First-principles data

- Mg$_2$AsI [P3m1, #156], neutral Mg vacancy (V$_{\mathrm{Mg}}$) (4-fold site), -0.75% biaxial strain in the (0001) plane of the ordered structure, 36-atom supercell: PBE (remark: doubtful: the moment doesn't fit the electron count, so bands are partly filled on this k-mesh) theoretical widest gap in the density of states around E$_F$ 0.627 eV, theoretical energy gap between occupied and unoccupied states 0.000 eV
- NbS$_2$Cl$_2$ [C2/m, #12]: rev-vdW-DF2 formation energy from the elements -1.24 eV/atom
- Zn$_4$Se$_2$TeS [I-42m, #121], (100) face, t$_{film}$ = 11.4 Å: HSE06@PBE VBM depth below vacuum 5.09 eV
- orpiment (As2S3) [P21/c]: PET-OMat-S (machine-learned potential) (remark: doubtful: it includes the strain energy of another functional's geometry) formation energy from the elements -0.12 eV/atom; vs expt.: formation enthalpy = -85.8 kJ/mol (α, orpiment, 298.15 K)
- TiZrO$_4$ [C2/m, #12]: PBEsol formation energy from the elements -3.31 eV/atom; vs expt.: TiZrO4 (alloy, Pbcn): formation enthalpy = -2024 kJ/mol (298.15 K, oxide-melt solution calorimetry)
- cubic CaF$_2$, (111) face, t$_{film}$ = 12.5 Å: HSE06 VBM depth below vacuum 9.66 eV; vs expt.: CaF2 (Fm-3m): ionisation energy = 11.96 eV (printed as work function, Fermi energy plus half the gap)
- Ag4SO [P-43m]: LDA V/N 20.3 Å^3/atom
- SeS [P4/mmm, #123], (001) face, t$_{film}$ = 8.2 Å: r²SCAN theoretical bandgap 0.00 eV
- Hf$_3$S$_4$Se$_2$, P substituting for S (P$_{\mathrm{S}}$) (site 3 of 4) in a sheet, site fraction 1/12: r²SCAN theoretical widest gap in the density of states around E$_F$ 1.069 eV, theoretical energy gap between occupied and unoccupied states 0.000 eV
- Sc2InN3 [P-3m1], neutral In vacancy, 48-atom cell, from the pure elements: PET-OMat-S (machine-learned potential) ΔE$_f$ 4.17 eV
- CdPt$_2$Sr$_2$ [Immm, #71], (100) face, t$_{film}$ = 9.1 Å: PBEsol γ$_{surf}$ 0.85 J/m²
- tetragonal LaOF [P4/nmm], neutral O vacancy, 24-atom cell: PBEsol mean outward displacement of first-shell atoms from the defect site 0.030 Å, max. displacement of host atoms 0.035 Å
- Mn2FeGe [Ama2], (100) surface, 8.2 Å film: PBEsol theoretical bandgap 0.00 eV
- InBi$_2$SbTe$_6$ [Cm, #8], freestanding sheet, thickness 1 layer: r2SCAN+D4 (remark: doubtful) E$_{vac}$ − E$_{CBM}$ 4.77 eV
- NbTiSi$_2$ [Immm, #71], (100) face, t$_{film}$ = 5.4 Å: PBE mean NN distance 2.583 Å, vertical distance between the film's topmost and bottommost nuclei 3.671 Å, min. internuclear distance 2.555 Å
- GaZrH$_3$ [Cmcm, #63]: SevenNet-0 (machine-learned potential) (remark: without LO-TO splitting) highest optical phonon frequency at Γ 1441 cm-1
- Al$_2$GaInP$_4$ [R3m, #160], Cd substituting for Al (Cd$_{\mathrm{Al}}$) (site 1 of 2), site fraction 1/8: LDA (remark: doubtful) total spin magnetic moment of the cell 0.019 Bohr magnetons, highest spin moment of any atom 0.002 Bohr magnetons
- WSeTe [Pm, #6], freestanding sheet, thickness 1 layer: r2SCAN+D3(BJ) VBM depth below vacuum 4.99 eV
- In3GaSe3S [P3m1]: rVV10 theoretical energy gap between occupied and unoccupied states 0.102 eV
- rock-salt AlAs [Fm-3m, #225], (001) face, t$_{film}$ = 13.1 Å: PBEsol+SOC (remark: doubtful) average DOS within approximately ±0.2 eV of the Fermi level 0.406 states/eV per atom
- PtPd$_3$Te$_4$ [P-3m1, #164], (10-10) face, t$_{film}$ = 10.8 Å: r²SCAN (remark: doubtful: it includes the strain energy of another functional's geometry) γ$_{surf}$ 0.42 J/m²
- K2LiAs [Cmcm]: GW (G0W0 from PBEsol) theoretical bandgap 1.14 eV
- diamond cubic Si, (001) face, 10.9 Å film with H-terminated surfaces: PBEsol E$_{vac}$ − E$_{CBM}$ 3.91 eV
- GaAlSc$_4$Y$_2$N$_8$ [P1, #1]: HSEsol (remark: doubtful: it includes the strain energy of another functional's geometry) alloy formation enthalpy from the Cm parent compounds YSc$_2$AlN$_4$ and YSc$_2$GaN$_4$ 0.787 meV atom⁻¹
- Ca$_3$BN$_3$ [P4/mmm, #123]: MACE-MPA-0 (machine-learned potential) V/N 14.9 Å^3/atom; vs expt.: volume = 14.78 Å³/atom (diffraction)
- Cu3Sn [P63/mmc]: r²SCAN V/N 14.1 Å^3/atom; vs expt.: Cu3Sn (Cmcm): volume = 14.29 Å³/atom (293 K, diffraction)
- double perovskite Ba2LiReO6 [Fm-3m]: LDA electron band mass 0.88 m_0
- GaAlSb2 [P-4m2], (100) surface, 19.6 Å film: PBEsol E$_{vac}$ − E$_{CBM}$ 4.12 eV
- theta-Al$_2$O$_3$ [C2/m, #12], neutral O vacancy (V$_{\mathrm{O}}$) (site 2 of 3), supercell of 30 atoms, under aluminum-rich conditions: PBE+D3 (remark: doubtful: it includes the strain energy of another functional's geometry) ΔE$_f$ 1.20 eV
- Sc5InN6 [Cmmm], neutral N vacancy (site 1 of 4), 24-atom cell, from the pure elements: MACE-MPA-0 (machine-learned potential) ΔE$_f$ 1.90 eV
- Au$_5$Ca [F-43m, #216]: PBE+D4 average DOS within approximately ±0.4 eV of the Fermi level 0.318 states/eV per atom
- HfSSe [P3m1, #156], neutral interstitial Cu (Cu$_{\mathrm{i}}$), supercell of 36 atoms: PBE+rVV10L theoretical energy gap between occupied and unoccupied states 0.000 eV